Simulation summary

compound  space group  lab value  functional  bulk modulus [GPa]
Mg8ZnN6  P63/mcm  -  r2SCAN  121
cubic Zr32C31  Pm-3m  -  r2SCAN  224
eta-Zr3Zn3O  -  -  PBEsol  138
tetragonal MgZrN2  I41/amd  -  r2SCAN+rVV10  202
Hf2NiGa3  Cm  -  r2SCAN  141
tetragonal Sc2Zn2In  P4/mbm  -  r2SCAN  79
La2Pt7In12  P-6  -  r2SCAN+rVV10  112
tetragonal Cu4Au3Al  P4/mmm  -  r2SCAN  155
rhombohedral AgTaO3 (silver tantalate)  R-3c  -  r2SCAN  182
double perovskite Ca2MnReO6  -  -  r2SCAN  130
trigonal Bi4Sb2Se9  P-3m1  -  r2SCAN+rVV10  35
orthorhombic CrCoP  Pnma  -  r2SCAN  175
tetragonal Ag3BiO3  I41  -  r2SCAN  63
cubic Ti2Ir6B  Fm-3m  -  r2SCAN  309
SrGa2Te2Se2  Cccm  -  r2SCAN+rVV10  32
orthorhombic Ti4Ni2P3  Amm2  -  r2SCAN  187
rhombohedral Ca2NiGa  R3m  -  r2SCAN  29
ScVGe  I4/mmm  -  PBEsol  120
cubic Li2PdSn  Fm-3m  -  r2SCAN+rVV10  67
cubic Mn3Co20B6  Fm-3m  -  r2SCAN  204
tetragonal Mg4Zr3  I4/mmm  -  r2SCAN+rVV10  61
tetragonal VBe8Sn7As16  I-4  -  r2SCAN  69
Si2ON2  Cmc21  -  r2SCAN+rVV10  126
monoclinic Cs15SrTa8I48  C2  -  r2SCAN+rVV10  14
Ca3Co4Ga4  I-43m  -  r2SCAN  75
rhombohedral Cd3In2Te6  R3  -  r2SCAN+rVV10  29
orthorhombic Y3Tl5  Cmcm  -  r2SCAN  61
alpha-thorium silicate  -  -  r2SCAN  177
monoclinic KNaMg2Si4O10F2  C2  -  r2SCAN  73
orthorhombic CuIn3Sb2Te2  Cmm2  -  r2SCAN+rVV10  46
matlockite-type barium fluorochloride  -  bulk modulus 44 GPa (single crystal, 298 K, ultrasonic pulse echo and Brillouin scattering)  r2SCAN  47
LaRhS3  Pnma  -  r2SCAN  99